Computed values

A freestanding sheet of HfSn2S2Se4 (space group #12) (1 monolayer) was studied in HSE06+D3, where its calculated lowest direct band-gap energy E_dir equals 1.648 eV.

Within HSE06 hybrid DFT, the (10-10) surface of SrMgSe2 (space group #166) (9.5-Å-thick slab) (remark: doubtful: the cells may differ in a second way, such as a distortion that only some of them made, so their differences needn't come from the stated change) is found to have a calculated lowest direct band-gap energy E_dir of 1.711 eV.

Within r2SCAN+D3(BJ)+SOC, the (010) surface of Ga5AlN3Sb3 (space group #8) (5.6-Å-thick slab) is found to have a calculated lowest direct band-gap energy E_dir of 1.062 eV.

Within HSE06+D3, a sheet of TiSn3S8 (space group P2/m) (1 layer) is found to have a calculated lowest direct band-gap energy E_dir of 1.885 eV.

The (001) surface of Ag4SiO4 (silver orthosilicate) (space group #86) (9.3-Å-thick slab) was studied in r2SCAN+SOC, where its calculated lowest direct band-gap energy E_dir equals 0.692 eV.

Within DFT (PBEsol), the (010) surface of GaAlB2P4 (space group Cm) (8.7 Å film) is found to have a calculated lowest direct band-gap energy E_dir of 0.815 eV.

A freestanding sheet of UB2O6 (uranyl metaborate) (space group #5) (1 monolayer) was studied in HSE06+D3(BJ), where its calculated lowest direct band-gap energy E_dir equals 4.974 eV.

The (10-10) surface of LiRhS2 (space group #164) (6.2-Å-thick slab) was studied in DFT (PBEsol), where its calculated lowest direct band-gap energy E_dir equals 0.207 eV.

The (110) surface of K3NbO2S2 (space group #42) (13.7-Å-thick slab) was studied in HSE06 hybrid DFT, where its calculated lowest direct band-gap energy E_dir equals 3.870 eV.

The (110) surface of Ag2SiAs2 (space group I-42d) (7.2 Å film) was studied in sX-LDA, where its calculated lowest direct band-gap energy E_dir equals 1.350 eV.

The (010) surface of CsSnSb (space group #12) (8.9-Å-thick slab) was studied in DFT (PBEsol), where its calculated lowest direct band-gap energy E_dir equals 0.405 eV.

A freestanding sheet of ZrS2I2 (space group #2) (1 monolayer) was studied in HISS, where its calculated lowest direct band-gap energy E_dir equals 2.785 eV.

Within HSE06 hybrid DFT, Ca6Sn2O (space group #164) is found to have a calculated lowest direct band-gap energy E_dir of 0.440 eV and a direction-averaged hole mass mh (harmonic mean) of 0.180 m₀.

The (010) surface of Y4N2S2Se (space group #12) (5.7-Å-thick slab) was studied in HISS, where its calculated lowest direct band-gap energy E_dir equals 2.077 eV.

The (11-20) surface of LiO (dilithium peroxide) (space group #187) (6.2-Å-thick slab) was studied in HSE06 hybrid DFT, where its calculated lowest direct band-gap energy E_dir equals 3.902 eV. Experimentally, bulk LiO (P63/mmc) has an optical gap of 3.0 eV (powder, 295 K, UV/Vis diffuse reflectance).

Within HISS, the (001) surface of HfSnO4 (space group #13) (10.5-Å-thick slab) is found to have a calculated lowest direct band-gap energy E_dir of 5.017 eV.

The (100) surface of Ag5F3Br2 (space group #12) (20.6-Å-thick slab) was studied in HSEsol+SOC, where its calculated lowest direct band-gap energy E_dir equals 1.091 eV.

The (11-20) surface of PdZnF6 (space group #148) (10.0-Å-thick slab) was studied in HSE06 hybrid DFT, where its calculated lowest direct band-gap energy E_dir equals 3.039 eV.

The (110) surface of KNaZnO2 (space group #15) (9.7-Å-thick slab) was studied in HSE06 hybrid DFT, where its calculated lowest direct band-gap energy E_dir equals 2.708 eV.

Within HSE06 hybrid DFT, the (001) surface of Sr2SbBr (space group #141) (10.0-Å-thick slab) is found to have a calculated lowest direct band-gap energy E_dir of 1.774 eV.

Within GW (G₀W₀@r2SCAN), GeBi2Se4 (space group R3m) is found to have a calculated lowest direct band-gap energy E_dir of 0.471 eV.

Within r2SCAN+D3(BJ)-ATM, the (001) surface of KZrF5 (space group Immm) (9.1 Å film) is found to have a calculated lowest direct band-gap energy E_dir of 6.702 eV.

The (11-20) surface of Pb2Cd2SnSe5 (space group R-3m) (4.2 Å film) was studied in HSE06 hybrid DFT, where its calculated lowest direct band-gap energy E_dir equals 2.134 eV.

The (100) surface of Ba4SbTe2Cl (space group #139) (3.4-Å-thick slab) was studied in HSE06 hybrid DFT, where its calculated lowest direct band-gap energy E_dir equals 1.371 eV.

Within HSE06 hybrid DFT, a freestanding sheet of CoTeI (space group #12) (1 monolayer) is found to have a calculated lowest direct band-gap energy E_dir of 1.830 eV.

The (110) surface of Sc4GeTe4 (space group #12) (7.6-Å-thick slab) was studied in HSE06 hybrid DFT, where its calculated lowest direct band-gap energy E_dir equals 1.157 eV.

A freestanding sheet of CoCl3 (cobaltic chloride) (space group #162) (1 monolayer) was studied in HSE06 hybrid DFT, where its calculated lowest direct band-gap energy E_dir equals 3.571 eV.

The (11-20) surface of PdPbF6 (space group #166) (7.3-Å-thick slab) was studied in HSE06 hybrid DFT, where its calculated lowest direct band-gap energy E_dir equals 3.936 eV.

Within r2SCAN meta-GGA, Rb2Ni3S4 (space group #69) is found to have a calculated lowest direct band-gap energy E_dir of 1.199 eV.

Within DFT (PBEsol), the (100) surface of Mg2ZnSSe2 (space group Cmc21) (12.3 Å film) is found to have a calculated lowest direct band-gap energy E_dir of 2.575 eV.

Within DFT-LDA, InGaPAs (space group #25) (remark: doubtful: the gap is so narrow that the bands may be crossed or inverted) is found to have a calculated lowest direct band-gap energy E_dir of 0.135 eV.

Within HSE06 hybrid DFT, the (11-20) surface of SrPtO3 (space group #148) (5.5-Å-thick slab) is found to have a calculated lowest direct band-gap energy E_dir of 0.818 eV.